Simulation summary

Crystal, Symmetry, Functional, Result, measured
Cl3Li7O2, "I4/mmm, tetragonal", DFT (r2SCAN), effective hole mass parallel to the ab plane 2.2 m_e; hole effective mass along the c axis 5.2 m_e, -
CCoMgRh2, "P4/mmm, tetragonal", DFT (r2SCAN), mean Bader effective charge QB of Mg 1.61 e; mean Bader effective charge QB of Co 0.26 e; mean Bader effective charge QB of Rh -0.47 e; mean Bader effective charge QB of C -0.92 e, -
ClNRa2, "R-3m, rhombohedral", r²SCAN+rVV10, calculated aV (lowest direct gap) 2.47 eV; bulk modulus under hydrostatic loading 41.7 GPa, -
H3ISr2, "P-3m1, trigonal", DFT (r2SCAN), elastic stiffness constant C11 69.6 GPa; elastic stiffness constant C12 23.9 GPa; elastic stiffness constant C13 14.6 GPa; elastic stiffness constant C33 67.5 GPa; elastic stiffness constant C44 23.1 GPa; elastic stiffness constant C14 9.7 GPa, -
B7MoSc3, "Cmcm, orthorhombic", DFT (r2SCAN), electron occupation of the 3d subshell per scandium atom 1.8; DOS-weighted average of E − EF over occupied Sc 3d states -2.63 eV; electron occupation of the 4d subshell per molybdenum atom 5.0; DOS-weighted average of E − EF over occupied Mo 4d states -3.75 eV; electron occupation of the 2p subshell per boron atom 2.5; DOS-weighted average of E − EF over occupied B 2p states -4.11 eV, -
SrPt2ZnGa2, P-3m1, DFT (r2SCAN), spectral width of the indefinite-permittivity range 1.39 eV; ⟨ε2^inter⟩ (800–2500 nm) 16, -
LuCoO2, R-3m, r²SCAN+U, m*_DOS (electrons) 1.4 m_e; conduction band effective density of states Nc at 300 K 4.1e+19 per cm³; energy of the next same-spin conduction band above the lowest conduction band 0.35 eV; mh 1.0 m_e; mdh* 3.3 m_e; effective DOS Nv (T = 300 K) 1.5e+20 per cm³, -
B2Co4Ta, "Cmmm, orthorhombic", DFT (r2SCAN), reflectance at 450 nm 59 %; reflectance at 550 nm 58 %; reflectance at 633 nm 61 %; reflectance at 650 nm 62 %, -
Pu2S6TiTl2, "C2/m, monoclinic", r²SCAN+rVV10, energy above the hull (EAH) 53 meV atom⁻¹; crystal binding energy relative to isolated atoms 4.70 eV atom⁻¹; D_calc 6.53 g cm⁻³; formation energy with SOC -1.437 eV atom⁻¹, -
Ca2OSb2Sr2, "I4/mmm, tetragonal", r²SCAN+rVV10, EFG tensor eigenvalue Vzz for Sr -0.51 ×10²¹ V/m²; quadrupole asymmetry parameter for strontium 0.00; Sr quadrupolar coupling constant CQ (absolute value) 3.73 MHz; highest Sr NQR frequency 0.622 MHz; EFG tensor eigenvalue Vzz for Ca -4.22 ×10²¹ V/m²; quadrupole asymmetry parameter for calcium 0.07, -
Mg2Y, "Fd-3m, cubic", DFT (r2SCAN), average volume per atom 26 A^3/atom, Mg2Y (P63/mmc): volume = 25.65 Å³/atom (diffraction)
CaSb2Ti, "R-3m, rhombohedral", r²SCAN+rVV10, modulus of rigidity (G) 32.4 GPa; elastic modulus (E) 82.6 GPa; Poisson's ratio 0.28; D_calc 5.30 g cm⁻³; bulk modulus under hydrostatic loading 61.3 GPa; universal anisotropic index 2.0, -